DFT results

Q: What does PBE give for a (100)-oriented Co1 Fe1 surface [No. 65] (film 7.1 angstroms in thickness)?
A: The net moment is 2.3 μB per atom.

Q: What does PBE give for Ga replacing Si in Ge1 N6 Si2 Zn3 [No. 157] (1 of 6 replaced)?
A: The substitution energy is 1.1 eV.

Q: What does HSE06@PBE give for stishovite (silicon dioxide)?
A: The calculated band gap is 7.2 eV.
Experiment gives it an optical gap of 8.75 eV (single crystal, 290 K, optical absorption threshold).

Task: estimate the optB86b-vdW result for Au2 Mg1 S4 Si1 [No. 31].
Answer: calculated smallest direct gap 1.803 eV

Task: estimate the r2SCAN result for the (010) surface of Ta2O5 [Pmmn] (13.0 Å film).
Answer: surface energy 0.8 J/m²

Task: estimate the MACE-MPA-0+D3(BJ) (machine-learned potential) result for Bi4 In1 Li1 Sb4 Te14 [No. 10].
Answer: volume 32 Å³ per atom

Q: What does PBEsol give for Pd1 Si2 Ti1 [No. 11]?
A: The density of states within about 0.2 eV of the Fermi level is 0.355 states/eV per atom.

Q: What does PBE give for a 2D form of ordered GeAs0.5P0.5?
A: The electron affinity is 3.9 eV.

Q: What does LDA give for a 2D form of As1 Ge1 Se1 [No. 52] (2 layers thick)?
A: The cleavage energy is 0.3 J/m².

Q: What does PBEsol give for F6 Pb2 Sr1 [No. 164] (remark: doubtful)?
A: The volume is 17 Å³ per atom.

Q: What does PBEsol give for Ga replacing Si (site 1 of 7) in 21R-silicon carbide [No. 160] (Ga doping level: 14.3%)?
A: The lattice constant a is 3.089 Å, the lattice constant c is 53.95 Å, the mean distance from the doped site to its 4 nearest neighbours is 2.001 Å and the change in volume per atom is 2.519 %.

Task: estimate the LDA result for a neutral Ta interstitial in TaNb3Se8 [P3m1] (36-atom cell).
Answer: density of states within about 0.4 eV of the Fermi level 0.507 states/eV per atom

Task: estimate the PBE result for the (11-20) surface of Y2SSe2 [P-6m2] (8.8 Å film).
Answer: ionization potential 4.1 eV

Task: estimate the PBE+D3(BJ) result for Hf1 S2 Se2 Sn1 [No. 10].
Answer: energy of formation -0.9 eV per atom

Q: What does PBE give for Al3 As2 P3 Sb1 Tl3 [No. 157] (remark: doubtful: it includes the strain energy of another functional's geometry)?
A: The energy of formation is -0.1 eV per atom.

Q: What does HSE06 give for S substituting for I in a sheet of CdI2 (under +1% of biaxial strain in its plane, 4.17% S)?
A: The calculated widest gap near the Fermi level is 2.340 eV, the calculated gap between filled and empty levels is 1.180 eV, the net spin moment of the cell is 1 μB and the largest spin moment on one atom is 0.476 μB.

Q: What does PBE give for Mn2FeGe [Ama2]?
A: The calculated band gap is 0.0 eV.

Task: estimate the PBE result for a (010)-oriented Si4 Ti1 V1 surface [No. 38] (film 3.5 angstroms in thickness).
Answer: surface energy 2.0 J/m²

Task: estimate the r2SCAN result for the (100) surface of AuSn2 [Pbca] (10.6 Å film) (remark: doubtful: it includes the strain energy of another functional's geometry).
Answer: surface energy 0.6 J/m²

Task: estimate the LDA result for Bi substituting for Te (site 3 of 3) in Mo2SeTe3 [P3m1] (1 in 12).
Answer: calculated widest gap near the Fermi level 0.369 eV and calculated gap between filled and empty levels 0.000 eV

Task: estimate the PBEsol result for a slab cut parallel to the (11-20) plane of Hg2 Th1 (about 7 Å thick, with zinc in place of the outermost mercury).
Answer: mean distance to the nearest neighbour 2.837 Å, height between the outermost atoms 4.652 Å and distance from a replaced site to the nearest atom of the rest of the film 2.780 Å

Task: estimate the PBE result for Cl replacing N in C1 Hf2 N1 [No. 123] (1 of 8 replaced).
Answer: substitution energy 4.0 eV

Q: What does HSE03 give for ordered Sc0.5Ga0.5N [No. 166]?
A: The calculated smallest direct gap is 3.780 eV.

Task: estimate the rSCAN result for a 2D form of niobium disulphide [No. 164] (2 layers thick).
Answer: work function 5.6 eV

Task: estimate the r2SCAN result for the neutral B vacancy (next to 2 C) in B13 C2 [No. 166] (30-atom simulation cell).
Answer: mean outward shift of the defect site's first shell of neighbours 0.132 Å and largest shift of a host atom 0.132 Å

Q: What does PBEsol give for a (110)-oriented zinc-blende titanium monocarbide surface (film 10.0 angstroms in thickness)?
A: The ionization potential is 3.7 eV.

Task: estimate the HSE06@PBE result for a 2D form of Pt2 S2 Se4 Sn1 [No. 5] (1 layer thick).
Answer: electron affinity 4.1 eV

Q: What does r²SCAN+rVV10 give for F replacing S (site 3 of 3) in Mo3 S3 Te5 W1 [No. 1] (1 of 6 replaced)?
A: The substitution energy is -0.2 eV.

Task: estimate the PBEsol result for Ga substituting for Zn in ScZnAlO4 [R3m] (1 in 4).
Answer: lattice constant a 3.222 Å, lattice constant c 25.44 Å, mean distance from the doped site to its 4 nearest neighbours 1.904 Å and change in volume per atom 0.912 %

Task: estimate the MACE-MPA-0 (machine-learned potential) result for In2GaAlO6 [Cm].
Answer: volume 13 Å³ per atom

Task: estimate the MACE-MPA-0+D3(BJ) (machine-learned potential) result for a 2D form of silicon disulfide [No. 14] (2 layers thick).
Answer: cleavage energy 0.3 J/m²

Q: What does vdW-DF2 give for F replacing O (next to 4 Mg and 2 Zn) in Mg5 O6 Zn1 [No. 12] (1 of 12 replaced) (remark: doubtful)?
A: The net spin moment of the cell is 0.122 μB and the largest spin moment on one atom is 0.021 μB.